First-principles data

We ran PET-MAD-S 1.6+D3(BJ) (machine-learned potential) on a sheet of 4H-tin disulfide (2-layer-thick film) and found that its cleavage energy is 0.31 J/m2.

When Tl at the Pb position in a sheet of lead iodide (PbI2) (1/12 substitution) is calculated with DFT-r2SCAN, the computed widest gap near the Fermi level is 2.220 eV and the computed gap between filled and empty levels is 0.285 eV.

When a neutral interstitial Cu atom in rocksalt calcium telluride (cell size N_atoms = 32) is calculated with HSEsol (remark: doubtful), the net spin moment of the cell is 1 μB.

When Co2SnV (Fm-3m, No. 225) is calculated with MACE-MPA-0 (machine-learned potential), the volume is 13.4 Å³/atom. As measured, Co2SnV (Fm-3m) has a volume of 13.46 Å³/atom (diffraction).

We ran DFT-PBEsol on TaRuNiAl (P4mm) and found that its density of states within about 0.2 eV of the Fermi level is 0.839 states/eV per atom, its mean Fermi velocity is 3.416 10⁵ m/s, its shear modulus (Hill average) is 63.66 GPa, its Young's modulus (Hill average) is 173.5 GPa, its elastic constant C11 is 274.9 GPa and its elastic constant C12 is 148.9 GPa.

When P substituting for Te in a sheet of PtTe2 (12.5% P) is calculated with DFT-HSE06, the computed gap between filled and empty levels is 0.111 eV, the net spin moment of the cell is 1 μB and the largest spin moment on one atom is 0.162 μB.

We ran DFT-PBEsol on Ga5P4As (Cm) and found that its hole mass (harmonic mean over directions) is 0.183 m_e, its shear modulus (Hill average) is 51.01 GPa, its Young's modulus (Hill average) is 126.7 GPa, its Poisson's ratio (Hill average) is 0.241 and its Vickers hardness (empirical estimate) is 7.703 GPa.

We ran HSE06@PBE on CaCdS2O8 (Amm2) and found that its computed band gap is 5.52 eV.